DFT results

Within r²SCAN, a two-dimensional (2D) nanosheet of ordered MoS1.5Te0.5 (remark: doubtful) is found to have an electron affinity of 4.71 eV.
Within PBEsol, Wadsley–Roth Nb12WO33 (biaxial ε_∥ = +1%, (100) plane) is found to have a volume of 13.9 Å³/atom.
Within LDA, YGaPbSi (No. 123) (remark: doubtful: it includes the strain energy of another functional's geometry) is found to have an energy of formation of -0.39 eV/atom.
Within DSH, ordered PbS0.75Se0.25 (No. 25) is found to have a calculated band gap of 1.40 eV.
Within PBEsol, CaMg2S3 (No. 12) is found to have a calculated smallest direct gap of 3.351 eV.
Ba2MgB2O6 (No. 166) was studied in WC, where its calculated band gap equals 4.72 eV.
FeAl (Pm-3m) was studied in MACE-MPA-0 (machine-learned potential), where its energy of formation equals -0.32 eV/atom. In the lab, it shows a formation enthalpy of -50 kJ/mol (thermochemical measurement).
Fe2CoPd (No. 139) was studied in PET-OMat-S (machine-learned potential), where its elastic constant C44 equals 84.02 GPa, its Poisson's ratio (Hill average) equals 0.346, its longitudinal speed of sound in a polycrystal equals 4.769 km/s, its transverse speed of sound in a polycrystal equals 2.314 km/s and its elastic Debye temperature equals 331.9 K.
Within PBEsol+DMFT, Hf3FeCo2 (No. 164) (+6.75% shear deformation between [11-20] and [1-100]) is found to have a largest lasting moment of a d shell in the paramagnet of 0.483 μB, a largest instantaneous moment of a d shell of 1.687 μB and a mass enhancement of the quasiparticles of 1.656.
Sc7Ni2Te2 (No. 44) was studied in PBEsol, where its lattice constant a equals 3.620 Å, its lattice constant b equals 14.26 Å, its lattice constant c equals 8.856 Å, its density equals 4.992 g/cm³ and its mean distance to the nearest neighbour equals 2.686 Å.
Within PBEsol, CsBaHgBi (No. 216) (remark: doubtful) is found to have a static permittivity of 33.2.
VSn3S5Se3 (Cm) was studied in r²SCAN, where its mean distance from the V site to its 6 nearest neighbours equals 2.469 Å.